First-principles data

## tetragonal Be$_{2}$SeTe [P$\bar{4}$m2, tetragonal], Sb$_{\mathrm{Se}}$, 1 in 16
mTASK results
total spin moment m$_{s}$ of the cell: 0.975 μB
maximum local spin moment: 0.263 μB

## Y3Ru3Ga8 [C2/m], Pt substituting for Ru (4-fold site), 1 in 6
r2SCAN+rVV10 results
ΔE$_{sub}$: -1.41 eV

## Fe2P-type Pt$_{2}$Ge
DFT (PBEsol) results
density of states within about 0.4 eV of the Fermi energy: 0.247 states/eV per atom

## cubic Lu$_{2}$Ir$_{2}$O$_{7}$ [Fd$\bar{3}$m, cubic], Lu$_{\mathrm{Ir}}$[0], 44-atom cell
HSEsol results
density of states within about 0.4 eV of the Fermi energy: 0.266 states/eV per atom

## monoclinic Sr$_{2}$ZnTeO$_{6}$ [C2/m, monoclinic], N$_{\mathrm{O}}$ (5-fold site), 1 in 24
DFT (PBEsol) results
ΔE$_{sub}$: 5.05 eV

## tetragonal MgMn$_{2}$Rh$_{3}$ [P4/mmm, tetragonal], Sn$_{\mathrm{Mg}}$, 1 in 4
DFT (r2SCAN) results
a-axis lattice constant: 3.053 Å
c-axis length: 9.207 Å
average distance from the dopant site to its 14 nearest neighbors: 2.861 Å
ΔV/V (per-atom volumes): 1.294 %

## zinc-blende cadmium(II) selenide [F$\bar{4}$3m, cubic], (110) facet, 8.6 Å film
PET-OMat-S (machine-learned potential) results
surface formation energy: 0.26 J/m²

## PbCu2O2 [I41/amd]
hybrid DFT (HSE06) results
atomic volume: 15.2 Å^3/atom
expt.: PbCu2O2 (C2/c): volume 15.08 Å³/atom (diffraction)

## cubic Cs$_{2}$GeBr$_{6}$ [Fm$\bar{3}$m, cubic], (110) facet, 11.3 Å film
PBEsol+D3 results
IP: 6.16 eV

## tetragonal Al$_{2}$BP$_{2}$As [I$\bar{4}$m2, tetragonal], (100) facet, 9.1 Å film
r2SCAN+D4+SOC results
electron affinity (EA): 5.04 eV

## orthorhombic Sr$_{2}$Pt$_{4}$Zn$_{3}$Ga [C222, orthorhombic], Cu$_{\mathrm{Pt}}$ (site 1 of 3), 1 in 12
DFT (r2SCAN) results
density of states within about 0.4 eV of the Fermi energy: 0.359 states/eV per atom

## monoclinic MoMn$_{2}$Si [C2/m, monoclinic]
PET-OMat-S (machine-learned potential) results
bulk modulus K: 256 GPa

## cassiterite (stannic oxide), Ti$_{\mathrm{Sn}}$, 1 in 8
hybrid DFT (HSE06) results
calculated widest band gap in the vicinity of the Fermi level: 3.474 eV
calculated E$_{gap}$ (HOMO-LUMO): 3.474 eV
expt.: undoped SnO2 (rutile, P42/mnm): band gap 3.7 eV

## tetragonal Ba$_{2}$Au$_{4}$Ga$_{3}$Sn [P$\bar{4}$m2, tetragonal], V$_{\mathrm{Au}}$[0] (site 3 of 3), 30-atom cell
DFT (PBEsol) results
density of states within about 0.4 eV of the Fermi energy: 0.522 states/eV per atom

## NdBiSbO4I [I4/mmm]
SevenNet-0 (machine-learned potential) results
polycrystalline shear wave velocity: 1.845 km/s
Debye temperature (elastic): 229.8 K

## orthorhombic SnPtS$_{2}$Te$_{2}$ [Imm2, orthorhombic]
HSE03 results
remark: doubtful: the average over energy may be far from the value at the Fermi level itself, and can even change the other way
density of states within about 0.4 eV of the Fermi energy: 0.091 states/eV per atom

## trigonal HfTi$_{4}$NbN$_{6}$ [P3m1, trigonal], Hf$_{\mathrm{Ti}}$[0] (site 1 of 4), 48-atom cell
vdW-DF3-opt2 results
density of states within about 0.4 eV of the Fermi energy: 0.416 states/eV per atom

## orthorhombic La$_{3}$Pt$_{3}$P$_{2}$ [Cmcm, orthorhombic], (001) facet, 7.7 Å film
DFT (r2SCAN) results
average nearest-neighbor distance: 2.663 Å
film thickness (nucleus to nucleus): 5.709 Å
shortest interatomic contact: 2.260 Å

## trigonal Sc$_{4}$Ga$_{2}$CN [P$\bar{3}$m1, trigonal], H$_{\mathrm{i}}$[0], 32-atom cell
vdW-DF2 results
density of states within about 0.4 eV of the Fermi energy: 0.465 states/eV per atom

## trigonal FrAg$_{3}$S$_{2}$ [P$\bar{3}$m1, trigonal]
DFT (PBEsol) results
E$_{onset}$ (α = 10 μm⁻¹): 2.403 eV
reflectance (589 nm): 23.31 %
n(589 nm): 2.866
extinction coefficient κ (λ = 589 nm): 0.031
n(193 nm): 1.531
extinction coefficient κ (λ = 193 nm): 0.809

## rhombohedral Bi$_{2}$AsSe [R$\bar{3}$m, rhombohedral]
hybrid DFT (HSE06) results
remark: doubtful: it includes the strain energy of another functional's geometry
E$_{f}$: -0.05 eV atom⁻¹

## rhombohedral Y$_{8}$CTe$_{3}$S$_{3}$ [R$\bar{3}$m, rhombohedral]
DFT (PBEsol) results
density of states within about 0.4 eV of the Fermi energy: 0.441 states/eV per atom

## PdAu4In [C2/m], (100) surface, 8.7 Å film
r2SCAN+SOC results
remark: doubtful
density of states within about 0.2 eV of the Fermi energy: 0.474 states/eV per atom

## orthorhombic Sc$_{3}$NiC$_{4}$ [Immm, orthorhombic]
DFT (r2SCAN) results
density of states within about 0.4 eV of the Fermi energy: 0.279 states/eV per atom

## rhombohedral Ti$_{3}$MoC$_{3}$N [R3m, rhombohedral], (11$\bar{2}$0) facet, 7.6 Å film
DFT (r2SCAN) results
work function φ: 3.73 eV

## Fr2LiYAt6 [I4/mmm, No. 139], Te substitutional on At (Te_At), site fraction 1/18
CAM-B3LYP results
remark: doubtful
calculated widest band gap in the vicinity of the Fermi level: 3.337 eV

## hexagonal LaH$_{3}$O$_{3}$, (0001) facet, 9.5 Å film
HISS results
IP: 7.05 eV

## RhPtGe2 [Pmn21], (010) surface, 11.1 Å film
PET-OMat-S (machine-learned potential) results
surface formation energy: 1.62 J/m²

## monoclinic Ag$_{2}$HgGeSeTe$_{3}$ [Cm, monoclinic], (010) facet, 13.3 Å film
DFT (r2SCAN) results
surface formation energy: 0.32 J/m²

## tetragonal ZrSnSe$_{2}$S$_{2}$ [P$\bar{4}$, tetragonal], V$_{\mathrm{Sn}}$[0] (next to 4 S), 24-atom cell, from the pure elements
DFT (PBEsol) results
defect formation energy: 2.09 eV

## elpasolite CABB, Sb$_{\mathrm{Bi}}$, 1 in 4
DFT (r2SCAN) results
ΔE$_{sub}$: 0.60 eV

## orthorhombic SrCuMnSe$_{3}$ [Cmcm, orthorhombic], (110) facet, 7.5 Å film
DFT (r2SCAN) results
density of states within about 0.2 eV of the Fermi energy: 0.316 states/eV per atom
DOS spin polarization near E$_{F}$: 98.23 %
maximum local spin moment: 4.157 μB